{"formula": "W2Ag3Na3O6F6", "sg": "R-3, No. 148", "xc": "r2SCAN meta-GGA", "energy of formation [eV/atom]": -2.21}
{"formula": "Ba7B4S13", "sg": "C2/c", "xc": "HSEsol", "energy of formation [eV/atom]": -1.68}
{"formula": "NdTaO4", "sg": "P21/c", "xc": "HSE06 hybrid DFT", "energy of formation [eV/atom]": -3.32}
{"formula": "GaBaGe", "sg": "P6_3/mmc, No. 194", "xc": "rev-vdW-DF2", "energy of formation [eV/atom]": -0.60}
{"formula": "uranium trisilicide", "sg": "Pm-3m, No. 221", "xc": "r2SCAN meta-GGA", "energy of formation [eV/atom]": -0.31, "experimental value": "formation enthalpy = -31.6 kcal/mol (298 K)"}
{"formula": "Zn2NCl", "sg": "Pna2_1, No. 33", "xc": "r2SCAN meta-GGA", "energy of formation [eV/atom]": -0.65}
{"formula": "Sr3Si6O9N4", "sg": "P3, No. 143", "xc": "r2SCAN meta-GGA", "energy of formation [eV/atom]": -2.63}
{"formula": "FeBa2TlO5", "sg": "C2/c, No. 15", "xc": "r²SCAN+U", "energy of formation [eV/atom]": -2.12}
{"formula": "Mg3AsN", "sg": "I4/mcm, No. 140", "case": "no spin", "xc": "r²SCAN+rVV10", "energy of formation [eV/atom]": -0.92}
{"formula": "SrCu2As2", "sg": "I4/mmm", "xc": "DFT (PBEsol)", "energy of formation [eV/atom]": -0.53}
{"formula": "In5Bi3O12", "sg": "Ia-3d, No. 230", "xc": "r2SCAN meta-GGA", "energy of formation [eV/atom]": -1.52}
{"formula": "ordered Mg0.5Cd0.5S", "sg": "P-4m2, No. 115", "xc": "HSE06 hybrid DFT", "energy of formation [eV/atom]": -1.17}
{"formula": "Zr5Al3", "sg": "I4/mcm", "xc": "r2SCAN meta-GGA", "energy of formation [eV/atom]": -0.43, "experimental value": "formation enthalpy = -384 kJ/mol (Knudsen effusion)"}
{"formula": "SnCdCu2Se2S2", "sg": "C2, No. 5", "xc": "r²SCAN+rVV10", "energy of formation [eV/atom]": -0.48}
{"formula": "Na4Ge2Te5", "sg": "P-1, No. 2", "xc": "r2SCAN meta-GGA", "energy of formation [eV/atom]": -0.72}
{"formula": "PbFCl-type bismuth oxide bromide", "xc": "HSE06+D3", "energy of formation [eV/atom]": -1.17, "experimental value": "formation enthalpy = -297 kJ/mol"}
{"formula": "yttrium disilicide", "sg": "P6/mmm, No. 191", "xc": "r2SCAN meta-GGA", "energy of formation [eV/atom]": -0.55}
{"formula": "Pb2Mg3Li", "sg": "Ibam, No. 72", "xc": "r2SCAN meta-GGA", "energy of formation [eV/atom]": -0.18}
{"formula": "Na4NiP2O8", "sg": "P2_1/c, No. 14", "xc": "r²SCAN+U", "energy of formation [eV/atom]": -2.31}
{"formula": "MnZrSi2", "sg": "Immm, No. 71", "xc": "r2SCAN meta-GGA", "energy of formation [eV/atom]": -0.65}
{"formula": "ordered CdSn0.5Ge0.5P2", "sg": "I-4, No. 82", "xc": "HSE06 hybrid DFT", "energy of formation [eV/atom]": -0.16}
{"formula": "Ni21Ga2B6", "sg": "Fm-3m", "xc": "r2SCAN meta-GGA", "energy of formation [eV/atom]": -0.29}
{"formula": "Sc2N", "sg": "R-3m", "xc": "r2SCAN meta-GGA", "energy of formation [eV/atom]": -1.42}
{"formula": "TiMnNaTe4", "sg": "Pm, No. 6", "xc": "r2SCAN meta-GGA", "energy of formation [eV/atom]": -0.75}